In2Sb (space group C2/m) by SG4 => volume 25.9 Å³/atom
GaAlN2 (space group Pmmn), at 2 GPa by PET-MAD-S 1.6 (machine-learned potential) => volume 8.7 Å³/atom
In2AlGaS2Te2 (space group Pm) by PBEsol => computed band gap 0.72 eV
InGaAl2N4 (space group Amm2) by r²SCAN => volume 11.9 Å³/atom
CrCu3Te4 (space group P-43m) by MACE-MPA-0 (machine-learned potential) => volume 26.9 Å³/atom
MgSbSe₂Br (space group C2/m, no. 12) by r²SCAN => electron effective mass 0.34 m_e
MgAgSb (space group F-43m, no. 216) by r²SCAN => density 6.108 g/cm³, mean distance to the nearest neighbour 2.820 Å, lattice constant a 6.512 Å, mean distance from the Ag site to its 8 nearest neighbours 2.820 Å
BeHgZnTe₃ (space group Imm2, no. 44) by MACE-MPA-0 (machine-learned potential) => shear modulus (Hill average) 20.33 GPa, Young's modulus (Hill average) 53.39 GPa, Poisson's ratio (Hill average) 0.313, longitudinal speed of sound in a polycrystal 3.476 km/s, transverse speed of sound in a polycrystal 1.813 km/s, elastic Debye temperature 195.6 K
GeSi₅ (space group Imm2, no. 44), keeping the SnSi₅ lattice by LDA => computed smallest direct gap 1.053 eV
BaSrMg2SiGe (space group Imm2) by PET-OMat-S (machine-learned potential) => bulk modulus 35 GPa
Sc₂S (space group I4/mmm, no. 139) by r²SCAN (remark: without LO-TO splitting) => highest zone-center phonon 297 cm-1
GeSb₂Se₄ (space group R-3m, no. 166) by LDA => volume 24.3 Å³/atom
ScBi₂SbS₆ (space group P1, no. 1), uniaxial [001] strain of +1.2% by HSE06 => computed smallest direct gap 2.527 eV
TiIrZnCu (space group F-43m, no. 216) by r²SCAN => density 11.04 g/cm³, mean distance to the nearest neighbour 2.622 Å, lattice constant a 6.055 Å, mean distance from the Zn site to its 8 nearest neighbours 2.622 Å
BaMgCuAs₂ (space group I-4m2, no. 119) by PBEsol => density of states within about 0.2 eV of the Fermi level 0.453 states/eV per atom, shear modulus (Hill average) 27.26 GPa, Young's modulus (Hill average) 70.10 GPa, elastic constant C11 107.9 GPa, elastic constant C12 29.48 GPa, elastic constant C13 43.59 GPa
MgSc₂Cd (space group Fm-3m, no. 225), keeping the MgSc₂In lattice by HSE06 => computed band gap 0.00 eV
chalcopyrite CuAlS2 (space group I-42d) by r²SCAN => static dielectric constant 7.9 [expt.: static permittivity = 7]
Sn₃Ge₅ (space group Amm2, no. 38) by PET-OMat-S (machine-learned potential) => formation energy 0.06 eV/atom
Mn₂InGa (space group P4/mmm, no. 123), keeping the Ti₂InGa lattice by r²SCAN => density of states within about 0.2 eV of the Fermi level 0.665 states/eV per atom, mean Fermi velocity 4.350 10⁵ m/s, spin polarisation near the Fermi level -48.19 %, largest spin moment on one atom 3.919 μB
PtCu₂Al (space group F-43m, no. 216) by PBEsol => density of states within about 0.2 eV of the Fermi level 0.319 states/eV per atom, mean Fermi velocity 10.04 10⁵ m/s, elastic constant C11 175.9 GPa, elastic constant C12 186.4 GPa, elastic constant C44 97.92 GPa
TaNbAl₆ (space group P4/mmm, no. 123) by HSE06 => density of states within about 0.2 eV of the Fermi level 0.557 states/eV per atom
ScGaN₂ (space group Cm, no. 8), uniaxial [010] strain of +2% by PET-OMAD-S (machine-learned potential) (remark: without LO-TO splitting) => highest zone-center phonon 684 cm-1
TaRuAl (space group P-62m) by PBEsol => lowest optical phonon at the zone centre (negative if imaginary) 104.3 cm⁻¹, resistivity from phonons at 300 K (in the basal plane) 101.7 μΩ cm, resistivity from phonons at 300 K (along c) 131.8 μΩ cm, electron-phonon coupling constant λ 0.783, electrons' mean free path at 300 K 3.619 nm
YTiAl₄ (space group F-43m, no. 216) by PBEsol => resistivity at 300 K 19.3 μΩ cm
SrMg₅P₄ (space group P-3m1, no. 164) by optB88-vdW => bulk modulus 60 GPa
Sc₃PdGa₅ (space group P-62m, no. 189) by PBEsol => elastic constant C33 181.0 GPa, elastic constant C44 87.67 GPa, Poisson's ratio (Hill average) 0.232, longitudinal speed of sound in a polycrystal 5.590 km/s, transverse speed of sound in a polycrystal 3.302 km/s, elastic Debye temperature 423.5 K
alpha-Si₃N₄, under biaxial strain of +1.5% in the (11-20) plane by r²SCAN => lowest optical phonon at the zone centre (negative if imaginary) 206.5 cm⁻¹, mean electronic relative permittivity 4.045, long-wavelength refractive index (mean over directions) 2.011 [expt.: unstrained Si3N4 (phase not stated): electronic permittivity = 4; unstrained Si3N4 (α, P31c): refractive index = 2.1 (single crystal)]
Y6SnGeC2 (space group Fm-3m) by HISS => computed band gap 0.00 eV
MgP₄ (space group P2₁/c, no. 14), P = 2.5 GPa by HSE06 => computed band gap 1.11 eV
Mo₂O₂IBr₃ (space group P1, no. 1) by rVV10 (remark: doubtful: it relaxed to a cell whose proportions differ from the given one's by over 8%) => volume 23.6 Å³/atom
CdTi (space group P-6m2), on the lattice of MgTi by PBEsol => resistivity at 300 K 69.6 μΩ cm
Hf₂FeCoAl₈ (space group I4/mmm, no. 139) by AM05 => magnetic moment 0.08 μB/atom